Simulation summary

Crystal & Symmetry & System & measured & Functional & Volume [Å³/atom] \\
\hline
monoclinic Sr₂SnO₄ (strontium orthostannate) & P2₁/m, #11 & at 4 GPa & - & MACE-MPA-0 (machine-learned potential) & 17 \\
monoclinic KAgZn₃O₄ & Cm, #8 & +1.6% biaxial strain in the (010) plane & - & DFT-PBEsol & 14 \\
Cs2MgI4 & I4/mmm & - & - & PET-OMAD-S (machine-learned potential) & 44 \\
trigonal Mg₄CdZnO₆ & P3̄m1, #164 & -1.6% uniaxial strain along [0001] & - & DFT-r2SCAN & 10 \\
cubic LaGaF₆ & Fm3̄m, #225 & - & - & BEEF-vdW & 20 \\
monoclinic Ga₂SSe₂ & Cc, #9 & - & - & PET-OMAD-S+D3(BJ) (machine-learned potential) & 22 \\
rhombohedral Ba₂LaSbO₆ & R3̄, #148 & - & - & revTPSS & 16 \\
orthorhombic BaAg₂HfS₄ & I222, #23 & - & - & rev-vdW-DF2 & 25 \\
rhombohedral Ti₂Nb₃Fe & R3̄m, #166 & - & - & DFT-PBEsol & 17 \\
trigonal Ga₂AlPAs₂ & P3m1, #156 & at 4 GPa & - & SevenNet-l3i5 (machine-learned potential) & 21 \\
hexagonal zinc telluride & P6₃mc, #186 & -1.5% uniaxial strain along [11-20] & unstrained ZnTe (P63mc): volume = 27.59 Å³/atom (diffraction) & Stillinger-Weber (force field) & 28 \\
Sr2Pt2Si5Ge & Amm2 & - & - & DFT-HSE06 & 19 \\
orthorhombic InGa₃As₂Sb₂ & Amm2, #38 & at 8 GPa & - & B3LYP+SOC & 25 \\
tetragonal BaIr₂As₂ & I4/mmm, #139 & - & - & rev-vdW-DF2 & 22 \\
trigonal SnGe₁₂Si₃ & P3m1, #156 & -3% biaxial strain in the (0001) plane & - & PET-MAD-S 1.6 (machine-learned potential) & 22 \\
NbIr & P4/mmm & - & volume = 15.65 Å³/atom (diffraction) & SevenNet-l3i5 (machine-learned potential) & 16 \\
cubic BaSrAuAs & F4̄3m, #216 & - & - & r²SCAN+rVV10 & 29 \\
cubic BNbO₄ & F4̄3m, #216 & +1% biaxial strain in the (001) plane & unstrained BNbO4 (I41/amd): volume = 8.81 Å³/atom (diffraction) & r²SCAN+D3(BJ) & 18 \\
triclinic Li₂Sr₂BrCl₅ & P1, #1 & - & - & DFT-r2SCAN & 26 \\
trigonal CsLaHgBr₆ & P312, #149 & at 1 GPa & - & SevenNet-0 (machine-learned potential) & 41 \\
rhombohedral CuInAl₃GaO₈ & R3m, #160 & -1.5% biaxial strain in the (0001) plane & - & PET-MAD-S 1.6 (machine-learned potential) & 10 \\
hexagonal BaCuBi & P6̄m2, #187 & - & BaCuBi (P63/mmc): volume = 30.43 Å³/atom (diffraction) & DFT (LDA) & 29 \\
trigonal Sn₃S₂Se₄ & P3m1, #156 & -1% uniaxial strain along [0001] & - & HSE06+D3(BJ) & 23 \\
trigonal Cd₆Zn₂Se₅Te₃ & P3m1, #156 & - & - & DFT-r2SCAN & 30 \\
tetragonal Li₂CdSiSe₄ & I4̄, #82 & -2.4% uniaxial strain along [100] & - & DFT-PBEsol & 24 \\
monoclinic Ge₅SSe₂Te₂ & Cm, #8 & - & - & DFT-r2SCAN & 25 \\
tetragonal InGaSb₂ & P4/nmm, #129 & - & - & r²SCAN+SOC & 26 \\
cubic Hf₃TaN & Pm3̄m, #221 & - & - & PET-OMAD-S (machine-learned potential) & 17 \\
tetragonal MgY₂Cd & P4mm, #99 & - & - & DFT-r2SCAN & 27 \\
rhombohedral KLu₂FeO₆ & R3̄, #148 & - & - & DFT-PBEsol & 14 \\
orthorhombic Be₄SeS₃ & Amm2, #38 & - & - & DFT-PBEsol & 16 \\
trigonal Sc₃GaO₆ & P3̄m1, #164 & - & - & SevenNet-l3i5 (machine-learned potential) & 12 \\